D024 HfPd3 (P63/mmc): calculated and measured properties

Lattice constant c
- calculated, HSE06 hybrid DFT: 9.228 Å
- calculated, DFT-LDA: 9.083 Å
- calculated, revPBE+D3: 9.144 Å
- calculated, vdW-DF-cx: 9.17 Å
- calculated, revTPSS: 9.159 Å
- calculated, GGA-PBE: 9.289 Å
- calculated, r2SCAN0: 9.195 Å
- calculated, r2SCANh: 9.207 Å
- calculated, vdW-DF3-opt2: 9.217 Å
- calculated, PBE0: 9.237 Å
- calculated, HSEsol: 9.143 Å
- calculated, B3LYP: 9.373 Å
- calculated, r2SCAN+D3: 9.179 Å
- calculated, r2SCAN meta-GGA: 9.228 Å
- expt.: 9.193 Å (D0_24)
- expt.: 9.192 Å (diffraction)
- expt.: 9.211 Å (TiNi3 type)

Formation energy
- calculated, MS2: -0.888 eV/atom
- calculated, BLYP: -0.838 eV/atom
- calculated, r2SCAN meta-GGA: -0.884 eV/atom
- calculated, HSE06 hybrid DFT: -1.003 eV/atom
- calculated, PET-OMat (a learned potential that was trained on PBE), at its own relaxed structure and not DFT's: -0.869 eV/atom
- calculated, MACE-MPA-0 (machine-learned potential): -0.873 eV/atom
- calculated, SCAN: -0.917 eV/atom
- calculated, OFR2: -0.887 eV/atom
- calculated, revPBE: -0.846 eV/atom
- calculated, revPBE+D3: -0.88 eV/atom
- calculated, r2SCANh: -0.948 eV/atom
- calculated, GGA-PBEsol: -0.9 eV/atom
- calculated, GGA-PBE: -0.871 eV/atom
- calculated, DFT-LDA: -0.924 eV/atom
- expt.: -354 kJ/mol, or -0.917 eV per atom (formation enthalpy)

Volume
- calculated, PET-OMat (a learned potential that was trained on PBE), at its own relaxed structure and not DFT's: 16.11 Å³/atom
- calculated, revPBE: 16.46 Å³/atom
- calculated, r2SCAN meta-GGA: 15.78 Å³/atom
- calculated, vdW-DF-cx: 15.52 Å³/atom
- calculated, MS2: 15.47 Å³/atom
- calculated, PBE0: 15.8 Å³/atom
- calculated, revTPSS: 15.48 Å³/atom
- calculated, GGA-PBEsol: 15.48 Å³/atom
- calculated, RPBE: 16.57 Å³/atom
- calculated, DFT-LDA: 15.07 Å³/atom
- calculated, HSE06 hybrid DFT: 15.78 Å³/atom
- calculated, r2SCAN+rVV10: 15.59 Å³/atom
- calculated, AM05: 15.39 Å³/atom
- calculated, GGA-PBE: 16.14 Å³/atom
- expt.: 15.57 Å³/atom (diffraction)